Calculated properties

Formula, Symmetry, Case, Theory, Remark, Result, measured
MnGe, P213, -, PBEsol, -, density of states N(E) averaged over approximately EF ± 0.2 eV 0.658 states/eV per atom; spin polarisation near the Fermi level 3.85 %; largest local magnetic moment (spin contribution) 1.992 Bohr magnetons, "ordered moment = 1.81 μB (B20, for Mn, neutron powder diffraction)"
hafnium zirconate (HfZrO4), #59, +2% biaxial strain parallel to (001), PET-OMAD-S+D3(BJ) (machine-learned potential), -, average volume per atom 11.1 Å³/atom, -
N2NbTa, #174, -2.4% biaxial strain parallel to (0001), PBE, -, density of states N(E) averaged over approximately EF ± 0.4 eV 0.124 states/eV per atom, -
Al2As3Ga2P, #6, -, HSE06@PBE, -, calculated bandgap energy 1.96 eV, -
AlN6Sc5, #146, -, HSEsol, -, calculated minimum vertical band gap 2.946 eV, -
AuB2C2In, #164, -, MACE-MPA-0 (machine-learned potential), doubtful: it includes the strain energy of another functional's geometry, heat of formation 0.38 eV atom⁻¹, -
KMnOF3, Pbam, -, PBE+U, -, a-axis length 7.873 Å; lattice constant b 11.51 Å; unit-cell parameter c 3.975 Å, -
CoNiGeSi, Pmmm, -, rSCAN, -, average volume per atom 11.4 Å³/atom, -
ferrous oxide (FeO), #225, "+1% equibiaxial strain in (001), other strain components zero", PW91, -, magnetic moment per atom 2.00 μB per atom, -
magnesium tin nitride (MgSnN2), #156, -, PBE, -, elastic stiffness constant C44 48.73 GPa, -
Hf7V, #187, +2% biaxial strain parallel to (0001), PET-OMAD-S (machine-learned potential), -, strain energy 8.024 meV atom⁻¹; half-trace of the in-plane stress tensor (compression negative) 3.194 GPa, -
MoS4W, #164, +0.5% biaxial strain parallel to (0001), PBE+D3(BJ), without LO-TO splitting, highest-frequency Γ mode without LO–TO splitting 466 cm-1, -
NaBiTi2O6, P4/mmm, -, PBEsol, -, calculated bandgap energy 1.94 eV, "Bi0.5Na0.5TiO3 (rhombohedral perovskite, R3c): band gap = 3.07 eV (powder, UV-vis absorption)"
TaMoCo2, Cmmm, -, revTPSS, "doubtful: the k-mesh, or the interpolation on it, may be too coarse", density of states N(E) averaged over approximately EF ± 0.2 eV 0.909 states/eV per atom; ⟨vF⟩ 4.052 10⁵ m/s, -
hafnium titanate (HfTiO4), #30, -1.2% biaxial strain parallel to (001), RPBE, -, calculated minimum vertical band gap 3.155 eV, -
SnPt2S6, P-3m1, -, PBE+D3(BJ), -, elastic stiffness constant C33 32.71 GPa; elastic stiffness constant C44 20.60 GPa, -